First-principles data

compound & symmetry & system & functional & remark & result & experiment \\
\hline
Hg5S3Se2 & I-4m2 & - & PET-OMat-S (machine-learned potential) & - & formation energy per atom -0.15 eV per atom & - \\
RuCo$_{2}$Si$_{6}$ & P$\bar{3}$m1 & - & DFT (LDA) & - & electronic density of states near the Fermi level (within about 0.2 eV) 0.344 states/eV per atom & - \\
Mo$_{2}$SSe$_{3}$ & Imm2 & +2% biaxial strain in the (010) plane, other dimensions held & r2SCAN+D3(BJ) & - & CBM effective mass 0.61 m_e & - \\
Fe$_{4}$CoPt$_{5}$ & P4/mmm & -0.75% uniaxial strain along [100] & DFT-PBEsol & doubtful & strain energy 0.913 meV per atom & - \\
Zr$_{3}$O & R$\bar{3}$c & - & DFT-PBE & - & V/N 18.1 Å^3/atom & volume = 17.83 Å³/atom (diffraction) \\
SiO$_{2}$ & Fd$\bar{3}$m & -1.2% uniaxial strain along [111] & non-SCC DFTB (tight binding) & without LO-TO splitting & top zone-centre optical mode 1289 cm^-1 & unstrained SiO2 (P42/mnm): highest zone-centre phonon = 966.2 cm⁻¹ (Raman) \\
HfTi$_{2}$Si$_{3}$ & Cmmm & at 4 GPa & DFT-PBEsol & - & unit-cell parameter a 3.668 Å; lattice parameter b 4.244 Å; lattice constant c 11.32 Å; ρ 6.756 g/cm^3; average distance from each atom to its closest neighbor 2.608 Å; minimum first-shell distance around Ti 2.584 Å & - \\
InGaSe3 & R-3 & - & DFT-PBE & - & bulk elastic modulus 59 GPa & - \\
CdCoO$_{2}$ & P$\bar{4}$m2 & - & DFT-PBEsol & not the ground state; without LO-TO splitting & top zone-centre optical mode 451 cm^-1 & - \\
Na2CoMnF7 & Imma & - & PBE+U & - & total magnetic moment per atom 0.64 μ_B/atom & - \\
Cd$_{2}$SSe & R$\bar{3}$m & - & DFT (LDA) & - & θ$_{D}$^el 280.6 K & - \\
CsPbBr$_{2}$I & P4/mmm & +1.6% biaxial strain in the (100) plane & PBE+D3 & without LO-TO splitting & top zone-centre optical mode 82 cm^-1 & - \\
Ge2ZrHfO6 & Pmm2 & - & SevenNet-0 (machine-learned potential) & - & V/N 14.2 Å^3/atom & - \\
Ba$_{2}$TiRuO$_{6}$ & P4/mmm & - & SevenNet-0 (machine-learned potential) & - & V/N 13.2 Å^3/atom & - \\
TiGeO$_{4}$ & F$\bar{4}$3m & - & DFT-PBEsol & - & formation energy per atom -2.37 eV per atom & - \\
Na$_{6}$PBi & R$\bar{3}$m & +1.2% biaxial strain in the (0001) plane & PBE+D3(BJ) & - & strain energy 1.337 meV per atom; avg. in-plane stress (+ = tension) 0.745 GPa & - \\
Li$_{6}$TaNbO$_{16}$ & C2 & - & DFT-PBE & - & V/N 11.0 Å^3/atom & - \\
NaFeO$_{2}$ & C2/m & -0.5% biaxial strain in the (100) plane & SCAN & - & highest spin magnetic moment among all atomic sites 4.081 μB & unstrained NaFeO2 (β, Pna21): ordered moment = 4.2 μB (for Fe, 290 K) \\
Cs$_{2}$HgBiF$_{6}$ & Fm$\bar{3}$m & - & DFT-PBEsol & - & formation energy per atom -2.25 eV per atom & - \\
AgCuPt & P3m1 & - & LDA (VWN) & - & electronic density of states near the Fermi level (within about 0.2 eV) 0.355 states/eV per atom; ⟨v$_{F}$⟩ 8.627 10⁵ m/s & - \\
NbSTe & P-6m2 & - & PET-OMat-S (machine-learned potential) & doubtful: it includes the strain energy of another functional's geometry & formation energy per atom -0.66 eV per atom & - \\
ZrTaNbVC$_{4}$ & R3m & +3% biaxial strain in the (0001) plane & DFT-PBE & doubtful: it includes the strain energy of another functional's geometry & strain energy 13.54 meV per atom & - \\
infinite-layer CaFeO$_{2}$ & P4/mmm & - & DFT-PBE & - & formation energy per atom -2.01 eV per atom & - \\
zinc blende GaAs & - & +1% biaxial strain in the (001) plane & DFT-PBE & - & strain energy 1.494 meV per atom; avg. in-plane stress (+ = tension) 0.977 GPa & - \\
NiO & R-3m & +2.4% uniaxial strain along [0001], other dimensions held & revPBE & doubtful & harmonic average of the effective mass of holes over crystal directions 1.476 m_e & unstrained NiO (rocksalt, Fm-3m): hole mass = 6 m_e \\
CaCN$_{2}$ & R$\bar{3}$m & +1.2% uniaxial strain along [11-20] & HSE06@PBE & - & calculated band gap E$_{g}$ 4.69 eV & - \\
FeNi & Pm$\bar{3}$m & - & DFT-PBEsol & - & total magnetic moment per atom 1.73 μ_B/atom & Fe0.5Ni0.5 (alloy, Fm-3m): saturation moment per atom = 1.65 μB (magnetisation) \\
C & Fd$\bar{3}$m & -1% biaxial strain in the (001) plane & PBE+D3 & - & calculated minimum direct band gap 5.540 eV & unstrained C (Fd-3m): smallest direct gap = 7.3 eV (ultraviolet reflectance with Kramers-Kronig analysis) \\
HfZrTi$_{2}$O$_{8}$ & C222 & +3% uniaxial strain along [010], other dimensions held & DFT-r2SCAN & doubtful & harmonic average of the effective mass of holes over crystal directions 3.266 m_e & - \\
InGaO3 & P63/mmc & - & GW (G0W0 from PBE) & - & calculated band gap E$_{g}$ 2.48 eV & InGaO3 (β-Ga2O3 type, C2/m): band gap = 3.3 eV (approximate) \\
C1 Mo1 N3 Ti3 & No. 38 & (001) biaxial strain, ε = -3% & GFN1-xTB (tight binding) & - & V/N 9.4 Å^3/atom & - \\
Ta$_{3}$Ni$_{4}$ & R$\bar{3}$ & - & PET-OMat-S (machine-learned potential) & - & formation energy per atom -0.21 eV per atom & - \\